Simulation summary

L12 Mn3Ge (Pm-3m); r2SCAN; largest atomic magnetic moment 3.51 μB; volume magnetization μ0M 0.00 T; spin polarization ratio at the Fermi energy (absolute value) 0.00 %; E(lowest non-FM order) − E(FM) -115 meV per magnetic atom [measured: ordered moment = 0.87 μB (powder, for Mn, saturation magnetisation per Mn); Mn3Ge (D0_22, I4/mmm): saturation magnetisation = 0.09 T (298 K)]
Fe₃Ir (P4/mmm, #123); r2SCAN; mass density 11.73 g/cm³; energy relative to competing phases -17 meV per atom; atomization energy per atom 5.44 eV/atom; DOS at the Fermi level 0.35 per eV per atom
TaNbO₄ (I4₁, #80); r2SCAN; net magnetization 0.00 μB per atom
Mg₂HgS₃ (Fdd2, #43); r2SCAN; bulk elastic modulus 59 GPa
GeO2 (Pa-3); r2SCAN; atomic volume 8.6 Å³/atom [measured: GeO2 (P42/mnm): volume = 9.26 Å³/atom (diffraction)]
Ba₃Lu₄O₉ (R3, #146); r2SCAN+rVV10; atomic volume 16.0 Å³/atom [measured: volume = 16.24 Å³/atom (diffraction)]
ErNiRh₂B (P4/mmm, #123); r2SCAN; bulk elastic modulus 192 GPa
YGe₂ (Cmcm, #63); Meep, on r2SCAN; photomask dense-line image contrast 92.0 %; mask's best-focus shift between two pitches 10.8 nm
SmAuGa3 (I4mm); r2SCAN (remark: 4f moments left out); net magnetization 0.00 μB per atom
Th₂Zn₂Te (R3̄m, #166); r2SCAN+rVV10; shear modulus of elasticity 49 GPa; Young's modulus E 122 GPa
TlBr₂ (Pnna, #52); a calculation of effective masses (r2SCAN on HSE06's structure, without spin-orbit coupling); vertical energy spacing from the valence band edge to the next band below 0.06 eV
NiAsO₃ (P3̄1m, #162), temperature: 300; r2SCAN+U; 4-phonon to total scattering rate ratio τ_4ph⁻¹/τ_tot⁻¹ for heat-carrying modes (phonon BTE, r2SCAN+U, 300 K) 3.2 %; thermal-conductivity-weighted median phonon mean free path Λ50 at 300 K (Boltzmann transport, r2SCAN with Hubbard U) 88.5 nm
KSb2Se4 (P-1); HSE06, with r2SCAN's spin-orbit correction; calculated photodiode band gap 1.59 eV
Cu2HgGeTe3S (Cm); r2SCAN+rVV10; formation enthalpy -0.17 eV/atom
Cd2SeS (I-42d); r2SCAN+rVV10; atomic volume 26.6 Å³/atom
spinel CoCr2O4 (Fd-3m); r2SCANh; calculated Eg (direct) 3.16 eV; mass density 5.25 g/cm³; energy relative to competing phases -83 meV per atom [measured: band gap = 2.5 eV (single crystal, 10 K, optical conductivity onset from reflectivity), density = 5.14 g/cm³ (cubic)]
Li₄SrCa₂Si₂N₆ (C2/m, #12); r2SCAN; mass density 3.26 g/cm³; energy relative to competing phases -6 meV per atom; atomization energy per atom 4.49 eV/atom
SrIn₂S₄ (Fddd, #70), (010) surface; r2SCAN; surface formation energy 0.46 J/m^2
Ba₃BiRuIrO₉ (Cc, #9); r2SCAN; mass density 7.78 g/cm³; energy relative to competing phases 11 meV per atom; atomization energy per atom 5.12 eV/atom
HgSnS₃ (P2₁/m, #11); HSE06; calculated Eg (direct) 1.23 eV
Sr₂VO₄ (Fd3̄m, #227); HSE06 (remark: the magnetic order is undecided); net magnetization 0.00 μB per atom
In₃GaO₆ (R3, #146); r2SCAN+rVV10; calculated Kane energy parameter of the lowest vertical band-to-band transition 0.19 eV
SrZnCr(PO4)2 (P-1); r2SCAN+U; thermal-conductivity-weighted median phonon mean free path Λ50 at 300 K (Boltzmann transport, r2SCAN with Hubbard U) 19.0 nm; 4-phonon to total scattering rate ratio τ_4ph⁻¹/τ_tot⁻¹ for heat-carrying modes (phonon BTE, r2SCAN+U, 300 K) 12.5 %
Sr₄Mn₃O₁₀ (Cmce, #64); r2SCAN+U; bulk elastic modulus 116 GPa
Ba₅Sb₃ (P6₃/mcm, #193); r2SCAN; calculated Eg (direct) 0.44 eV
LiPbHoSe3 (Pnma); HSE06 (remark: 4f levels left out); calculated energy gap 2.57 eV
ilmenite CdTiO3 (R-3); HSE06 with spin-orbit coupling; DOS effective mass of electrons in the n region 7.66 m_0; calculated minimum direct gap minus fundamental gap 0.11 eV
SrLaFeO4 (I4mm); HSE06; formation enthalpy -2.75 eV/atom
Cu2GaAlS4 (I-4); HSE06; static relative permittivity 8.0
Fe₅Ga₂Si (I4/mmm, #139); r2SCAN+DMFT at 600 K with a fixed double counting, paramagnetic, with an assumed rate for phonons; DMFT resistivity at 600 K 110 μΩ cm
In₃Te₂Se₂ (C2/m, #12); rev-vdW-DF2; formation enthalpy -0.37 eV/atom
SnGeTe₂ (Pm, #6); r2SCAN+rVV10; mass density 6.15 g/cm³; energy relative to competing phases 34 meV per atom; atomization energy per atom 3.28 eV/atom